First-principles data

scandium(III) telluride (space group R-3m) by r2SCAN+rVV10 (remark: doubtful: it includes the strain energy of another functional's geometry) → heat of formation -1.38 eV atom⁻¹
LiSAF (space group P312), using the LiCaAlF6 cell parameters by PBEsol (remark: without LO-TO splitting) → highest-frequency Γ mode without LO–TO splitting 623 cm^-1
fcc titanium by r2SCAN+D3(BJ)-ATM → calculated VBM–CBM gap 0.00 eV; vs experimental value: Ti (hexagonal): band gap = 0 eV (a metal, no gap)
trigonal selenium (space group P3221), +6.75% shear, axes [1-100] and [0001] by PBE+D3(BJ) → electron band mass 0.10 mₑ
NiCdTi2O6 (space group R3) by PW91 → maximum site-projected spin moment 1.531 μB
Al2Zr4CN (space group P-31m) by r²SCAN (remark: doubtful: it includes the strain energy of another functional's geometry) → energy relative to the P-3m1 ordering -19.51 meV per atom
2H-tungsten diselenide, uniaxially strained by +1.6% along [1-100] by LDA → calculated minimum vertical band gap 1.472 eV; vs experimental value: WSe2 (P63/mmc): smallest direct gap = 1.69 eV (as the energy of the A exciton, extrapolated to 0 K, by reflectance contrast spectroscopy, on a flake 20 nm thick)
Ba2LaTaO6 (space group R-3), -1% biaxial strain in the (0001) plane by PBEsol → calculated VBM–CBM gap 3.72 eV
delta-titanium nitride, -1.5% equibiaxial strain in (001) by MEAM (force field) (remark: without LO-TO splitting) → highest-frequency Γ mode without LO–TO splitting 501 cm^-1
wurtzite magnesium telluride (space group P63mc), -1.5% equibiaxial strain in (0001) by PBE → atomic volume 33.8 A^3/atom; vs experimental value: unstrained MgTe (P63mc): volume = 33.00 Å³/atom (diffraction)
Ga2HgBa2O6 (space group R-3m) by PBEsol → atomic volume 16.9 A^3/atom
α-cristobalite silica (space group P41212) by PET-OMat-S+D3(BJ) (machine-learned potential) → bulk elastic modulus 17 GPa; vs experimental value: bulk modulus = 11.5 GPa (α-cristobalite (cristobalite I))